With r2SCANh, we obtain for orthorhombic Sc<sub>2</sub>LiAgS<sub>4</sub> (space group Ima2, orthorhombic) a calculated band gap of 1.7 eV.
Calculations on hexagonal Mo<sub>2</sub>In<sub>2</sub>C (space group P6<sub>3</sub>/mmc, hexagonal) with r2SCAN yield a lattice constant a of 3.156 Å, a lattice constant c of 19.32 Å, a density of 8.644 g/cm³, a mean distance to the nearest neighbour of 2.410 Å, a shortest distance from In to its first shell of neighbours of 2.822 Å and a longest distance from In to its first shell of neighbours of 3.156 Å.
With HSE03, we obtain for tetragonal V<sub>5</sub>Mo<sub>2</sub> (space group I4/mmm, tetragonal) a density of states within about 0.2 eV of the Fermi level of 1.019 states/eV per atom.
Calculations on orthorhombic Ca<sub>2</sub>MgSbBi (space group Cmc2<sub>1</sub>, orthorhombic) with GAM yield a formation energy of -0.4 eV per atom.
With r2SCAN, we obtain for tetragonal Co<sub>3</sub>Au<sub>3</sub>Sn<sub>2</sub> (space group P-4m2, tetragonal) a magnetic moment of 0.7 μB per atom.
With SevenNet-l3i5 (machine-learned potential), we obtain for tetragonal Ru<sub>4</sub>Ni<sub>5</sub> (space group I4/mmm, tetragonal) a formation energy of 0.2 eV per atom.
With PBEsol, we obtain for trigonal Na<sub>3</sub>ClBr<sub>2</sub> (space group P-3m1, trigonal) a lowest optical phonon at the zone centre (negative if imaginary) of 61.49 cm⁻¹, a mean electronic relative permittivity of 2.823, a long-wavelength refractive index (mean over directions) of 1.680 and a birefringence (extraordinary less ordinary index) of -0.005.
Calculations on orthorhombic Ti<sub>2</sub>WSn (space group Cmcm, orthorhombic) (+0.75% shear strain between [010] and [001]) with r2SCAN yield a density of states within about 0.2 eV of the Fermi level of 0.341 states/eV per atom, an energy relative to the unstrained cell of 0.188 meV/atom and a shear stress of 0.458 GPa.
With PBEsol, we obtain for trigonal RaAs<sub>2</sub>O<sub>6</sub> (space group P-31m, trigonal) a hole mass (harmonic mean over directions) of 2.135 m_e.
Calculations on orthorhombic ordered Nb<sub>3</sub>Al<sub>0.5</sub>Ga<sub>0.5</sub> (space group Amm2, orthorhombic) with SevenNet-0 (machine-learned potential) yield a formation energy of -0.2 eV per atom.
Calculations on monoclinic La<sub>4</sub>AlSbSe<sub>2</sub> (space group P2/m, monoclinic) with SevenNet-l3i5 (machine-learned potential) yield a lowest optical phonon at the zone centre (negative if imaginary) of 57.47 cm⁻¹.
With rVV10, we obtain for triclinic C<sub>8</sub>H<sub>21</sub>NO<sub>4</sub>Se (space group P-1, triclinic) a formation energy of -0.4 eV per atom.
With MS0, we obtain for tetragonal LiFeO<sub>2</sub> (space group I4<sub>1</sub>/amd, tetragonal) (spins up-down-up-down) a calculated band gap of 0.0 eV.
With r2SCAN+rVV10, we obtain for monoclinic ordered ZrSe<sub>0.75</sub>Te<sub>1.25</sub> (space group Cm, monoclinic) a mean distance from the Zr site to its 6 nearest neighbours of 2.847 Å.
When CdSbS2Cl (Pnma) is measured, the volume is 23.80 Å³/atom (293 K, diffraction). Calculations on monoclinic CdSbS<sub>2</sub>Cl (space group C2/m, monoclinic) with PBEsol yield a volume of 23 Å³ per atom.
Calculations on tetragonal Nd<sub>2</sub>CoO<sub>4</sub> (space group I4/mmm, tetragonal) with PBEsol yield a volume of 13 Å³ per atom.
Measurements on CsFeO2 (Pbca) find an ordered moment of 3.9 μB (for Fe, neutron powder diffraction). With PBEsol+SOC, we obtain for cubic CsFeO<sub>2</sub> (remark: not the ground state) a density of states within about 0.2 eV of the Fermi level of 0.772 states/eV per atom, a largest spin moment on one atom of 3.594 μB and a largest orbital moment on one atom, in size of 0.054 μB.
With LDA, we obtain for MnAlBSnO6 (space group R3) a magnetic moment of 0.5 μB per atom.
With HSE06, we obtain for rhombohedral Mg<sub>5</sub>HgSSe<sub>5</sub> (space group R3, rhombohedral) a formation energy of -1.2 eV per atom.
Calculations on monoclinic K<sub>2</sub>YBiS<sub>4</sub> (space group P2/m, monoclinic) with AM05 yield a shear modulus (Hill average) of 26.14 GPa, a Young's modulus (Hill average) of 64.90 GPa, a Poisson's ratio (Hill average) of 0.241, a longitudinal speed of sound in a polycrystal of 4.405 km/s and a transverse speed of sound in a polycrystal of 2.573 km/s.
With PBEsol, we obtain for tetragonal Fe<sub>3</sub>Ir (space group P4/mmm, tetragonal) (+2.4% biaxial strain in the (001) plane) a strain normal to the (001) plane of -2.722 %.
In the lab, unstrained RuAsS (arsenopyrite type, P21/c) shows an optical gap of 1.2 eV (298 K, approximate, diffuse reflectance). With TM, we obtain for monoclinic RuAsS (space group P2<sub>1</sub>, monoclinic) (on the lattice of RuAsSe) a calculated band gap of 1.0 eV.
With PET-MAD-S 1.6+D3(BJ) (machine-learned potential), we obtain for monoclinic Nb<sub>3</sub>VSe<sub>10</sub> (space group Pm, monoclinic) a bulk modulus of 24 GPa.
Calculations on monoclinic C<sub>34</sub>H<sub>28</sub>N<sub>4</sub> (space group C2/m, monoclinic) (at 6 GPa) with HSE06+D3(BJ) yield a calculated smallest direct gap of 1.713 eV.